Compound & Symmetry & Case & Theory & Remark & Result & observed \\
\hline
Mo4S3SeTe4 & P3m1 & - & rev-vdW-DF2 & - & volume per atom 21.6 Å³/atom & - \\
orthorhombic PuCo₂Si₂ & Fmmm & +0.75% uniaxial strain along [100] & MACE-MPA-0 (machine-learned potential) & - & volume per atom 15.1 Å³/atom & - \\
triclinic MgPb₃TeS₂Se & P1 & at 1.5 GPa & mBEEF & - & calculated energy gap 0.83 eV & - \\
tetragonal CdZn₃O₄ & P4̄m2 & -1.5% biaxial strain in the (001) plane & WC & - & volume per atom 12.6 Å³/atom & - \\
hexagonal HfNiAl & P6̄2m & -3.6% uniaxial strain along [1-100], other dimensions held & DFT-r2SCAN & - & density of states N(E) averaged over approximately E_F ± 0.2 eV 0.376 states/eV per atom; uniaxial stress (tension positive) -9.988 GPa & - \\
trigonal AuPd₂CuSn₂ & P3m1 & +1% uniaxial strain along [1-100] & AM05+SOC & - & density of states N(E) averaged over approximately E_F ± 0.2 eV 0.326 states/eV per atom & - \\
spinel TiS₂ & - & +1% biaxial strain in the (110) plane & DFT-r2SCAN & - & volume per atom 20.0 Å³/atom & unstrained TiS2 (C2/m): volume = 39.12 Å³/atom (diffraction) \\
orthorhombic Mg₃ZnSe₃Te & Pmm2 & - & MN12-SX & - & calculated direct gap E_g,dir 2.579 eV & - \\
trigonal Hf₂VS₅Te & P3m1 & on the lattice of Hf2TaS5Te & rVV10 & - & density of states N(E) averaged over approximately E_F ± 0.2 eV 0.388 states/eV per atom; spin polarization near the Fermi level 73.01 %; maximum spin magnetic moment on a single atom 1.257 μB & - \\
orthorhombic Cl & Pbca & at 6 GPa & HSE06+D3 & - & longest Cl–neighbour distance in the first coordination sphere 1.962 Å; relative volume change -34.11 % & - \\
hexagonal ZnTe & P6₄22 & - & QSGW & - & calculated energy gap 1.75 eV & ZnTe (phase not stated): band gap = 2.25 eV (direct, mainly room-temperature values) \\
HfTaSnS6 & Cm & - & rev-vdW-DF2 & - & mean bond length between the Ta site and its 6 nearest neighbours 2.481 Å & - \\
monoclinic C₅FeO₅ & C2/c & - & r2SCAN+D3(BJ) & - & effective mass of electrons 3.87 m0 & - \\
orthorhombic LaCoRhPt₃ & Imma & - & SevenNet-l3i5 (machine-learned potential) & not the ground state & E_f -0.60 eV per atom & - \\
orthorhombic NbRh₂Al₆ & Fmmm & - & MACE-MPA-0 (machine-learned potential) & - & volume per atom 14.7 Å³/atom & - \\
tetragonal SrRh₂SiGe & P4/nmm & - & WC & doubtful: it includes the strain energy of another functional's geometry & total-energy difference E − E_Cm 61.90 meV atom⁻¹ & - \\
KScSe2 & P4/mbm & - & DD-r2SCANH & - & calculated energy gap 1.93 eV & - \\
orthorhombic TaRu₃ & Pmm2 & - & DFT-PBEsol & - & volume per atom 14.4 Å³/atom & - \\
tetragonal Co₂Ir₄GaAl & P4/mmm & - & DFT (LDA) & - & E_f -0.18 eV per atom & - \\
monoclinic V₉Nb₂ & C2/m & - & DFT-r2SCAN & - & volume per atom 14.2 Å³/atom & - \\
SrCu2O2 & I41/amd & +2% biaxial strain in the (001) plane & rigid-ion Morse (force field) & doubtful: it relaxed to a cell whose proportions differ from the given one's by over 8% & strain energy 2.993 meV atom⁻¹; ⟨σ_∥⟩ (tension positive) 1.664 GPa & - \\
orthorhombic PuSi₂ & Cmmm & - & PET-OMat-S (machine-learned potential) & - & volume per atom 18.4 Å³/atom & PuSi2 (I41/amd): volume = 17.99 Å³/atom (diffraction) \\
NpB2Si & R-3m & - & PET-OMat-S (machine-learned potential) & - & E_f 0.31 eV per atom & - \\
Cu3AuPd6 & C2 & - & EAM (force field) & - & volume per atom 14.2 Å³/atom & - \\
AgGaSe2O8 & C2/m & +1.2% uniaxial strain along [001] & HLE17 & - & calculated direct gap E_g,dir 2.588 eV & - \\
trigonal In₂NP & P3m1 & P3m1 order with 50% unlike pairs & AM05 & doubtful: it includes the strain energy of another functional's geometry & total energy with respect to the P3m1 configuration with 25% unlike-atom pairs 15.99 meV atom⁻¹ & - \\
orthorhombic Ta₃Pd & Cmcm & - & PET-OMat-S (machine-learned potential) & - & E_f -0.08 eV per atom & - \\
MgLa2CrO6 & R-3 & +0.8% biaxial strain in the (0001) plane & DFT-r2SCAN & - & density of states N(E) averaged over approximately E_F ± 0.2 eV 0.512 states/eV per atom; spin polarization near the Fermi level 100 %; maximum spin magnetic moment on a single atom 2.050 μB; strain energy 1.456 meV atom⁻¹; ⟨σ_∥⟩ (tension positive) 2.706 GPa & - \\
tetragonal VGe₂ & I4/mmm & - & PBEsol+DMFT & - & maximum long-time d-shell magnetic moment in the paramagnetic phase 0.231 μB; largest instantaneous d-shell magnetic moment 1.903 μB; quasiparticle mass enhancement factor m*/m_b 1.252 & - \\
tetragonal Nb₅Cu₃ & P4/mmm & - & DFT-r2SCAN & - & density of states N(E) averaged over approximately E_F ± 0.2 eV 0.808 states/eV per atom & - \\
tetragonal Ba₂VO₄ & I4/mmm & - & DFT-HSE06 & doubtful & calculated energy gap 2.22 eV & - \\
cubic Cd₃SbCl₃ & Pm3̄m & - & DFT-PBEsol & - & bulk modulus 52 GPa & - \\